DFT results

We ran a Pourbaix diagram (r2SCAN, with tabulated energies of ions and oxides) on LiCaCd [Imm2] (pH: 7) and found that its aqueous decomposition free energy ΔG_pbx at 0 V and pH 7 is 2.62 eV atom⁻¹, its atomic fraction lost to dissolution or gas evolution at pH 7 and 0 V (excluding O and H) is 100 % and its volume of O-bearing solid corrosion products normalized to the volume of material consumed (pH 7, 0 V) is 0.0. When RhLi2Sb [F-43m, #216] (pH: 7) is calculated with a Pourbaix diagram (r2SCAN, with tabulated energies of ions and oxides), the aqueous decomposition free energy ΔG_pbx at 0 V and pH 7 is 1.15 eV atom⁻¹, the atomic fraction lost to dissolution or gas evolution at pH 7 and 0 V (excluding O and H) is 50 % and the volume of O-bearing solid corrosion products normalized to the volume of material consumed (pH 7, 0 V) is 0.0. We ran a Pourbaix diagram (r2SCAN, with tabulated energies of ions and oxides) on GaMgLi [P-62m, #189] (pH: 7) and found that its aqueous decomposition free energy ΔG_pbx at 0 V and pH 7 is 2.66 eV atom⁻¹, its atomic fraction lost to dissolution or gas evolution at pH 7 and 0 V (excluding O and H) is 67 % and its volume of O-bearing solid corrosion products normalized to the volume of material consumed (pH 7, 0 V) is 0.5.